PbSiGe2 (space group P2) / LDA / mean distance from the Pb site to its 6 nearest neighbours 2.940 Å
ordered CuGa0.5Al0.5O2 (space group P2/m), under 10 GPa pressure / PBE+D3 / calculated band gap 1.41 eV [measured: CuGa0.5Al0.5O2 (alloy, R-3m) at ambient pressure: band gap 2.84 eV (optical absorption)]
CuPdAgIn intermetallic (space group F-43m) / MACE-MPA-0 (machine-learned potential) / lowest optical phonon at the zone centre (negative if imaginary) 105.1 cm⁻¹
hafnium vanadium oxide HfV3O8 (space group Immm) / PBE / density of states within about 0.4 eV of the Fermi level 0.482 states/eV per atom / spin polarisation near the Fermi level 95.08 %
ordered Sn0.25Si0.75S2 (space group C2), applied [010]–[001] shear of +1.8% / PBE / mean distance to the nearest neighbour 2.173 Å / shortest distance from Si to its first shell of neighbours 2.136 Å / longest distance from Si to its first shell of neighbours 2.171 Å
HfMoCN (space group P3m1) / PBEsol / volume 10.7 Å³ per atom
C14 TiMn2, ε_biax = -0.75% in the (0001) plane / PET-OMat-S (machine-learned potential) / volume 12.5 Å³ per atom [measured: unstrained TiMn2 (P63/mmc): volume 13.38 Å³/atom (diffraction)]
CdZnSeTe (space group R3m), -1.2% biaxial strain in the (10-10) plane / PBE / energy relative to the unstrained cell 2.199 meV/atom / mean in-plane stress, positive in tension -0.943 GPa
Mn3Co2Ni intermetallic (space group P4/mmm), ε_biax = +1.6% in the (001) plane / PBE / lattice constant a 2.929 Å / lattice constant c 8.488 Å / density 7.782 g/cm³ / mean distance to the nearest neighbour 2.503 Å / shortest distance from Ni to its first shell of neighbours 2.529 Å / longest distance from Ni to its first shell of neighbours 2.529 Å
W3MoSi8 (space group C2/m), at 2 GPa / SevenNet-0 (machine-learned potential) / volume 13.6 Å³ per atom
ordered In0.5Al0.5As0.5Sb0.5 (space group P3m1), [11-20] axis strained uniaxially by +1% / LDA / lowest optical phonon at the zone centre (negative if imaginary) 35.27 cm⁻¹
Na2MnSnTe4 (space group Cm) / PBE / volume 29.6 Å³ per atom
3C-AlN, under 3 GPa pressure / optB88-vdW / volume 10.6 Å³ per atom [measured: AlN (P63mc) at ambient pressure: volume 10.43 Å³/atom (diffraction)]
Ta3SbO10 (space group Pmm2) / PBEsol / hole mass (harmonic mean over directions) 1.905 m_e
Te (space group P4/mmm) / PET-OMAD-S (machine-learned potential) / volume 31.1 Å³ per atom [measured: Te (P3121): volume 34.00 Å³/atom (diffraction)]
bismuth vanadium telluride BiVTe4 (space group P2/m) / PBE / density of states within about 0.2 eV of the Fermi level 0.596 states/eV per atom / spin polarisation near the Fermi level 38.86 % / largest spin moment on one atom 1.155 μB
cubic BaZrO3 (space group Pm-3m), +1.5% biaxial strain in the (001) plane / LDA / calculated smallest direct gap 3.167 eV [measured: unstrained BaZrO3 (cubic perovskite, Pm-3m): smallest direct gap 5.3 eV (Γ-Γ)]
calcium chromium chloride CaCrCl5 (space group C2/c) / PET-OMat-S (machine-learned potential) / volume 25.7 Å³ per atom
MgMn6Sn6 intermetallic (space group P6/mmm), spin-unpolarized / revPBE (remark: doubtful: it includes the strain energy of another functional's geometry) / energy relative to the ferromagnetic start 532.1 meV per Mn atom
lead zirconium chloride PbZrCl6 (space group Pmma) / rVV10 / calculated band gap 0.00 eV
CaGaGeH (space group P3m1), +2% biaxial strain in (0001), no Poisson relaxation / LDA / energy relative to the unstrained cell 8.012 meV/atom / mean in-plane stress, positive in tension 3.706 GPa
ordered AlP0.5As0.25Sb0.25 (space group Pmm2), ε_biax = -3% in the (010) plane / PET-OMat-S (machine-learned potential) (remark: without LO-TO splitting) / highest zone-center phonon frequency 419 cm⁻¹
ordered Ge0.25Si0.75 (space group P-3m1) / r2SCANh / calculated band gap 1.05 eV
sodium indium sulfide NaInS2 (space group R-3m), ε_biax = +3% in the (0001) plane / PBEsol / lowest optical phonon at the zone centre (negative if imaginary) 115.8 cm⁻¹ / mean electronic relative permittivity 6.164 / long-wavelength refractive index (mean over directions) 2.483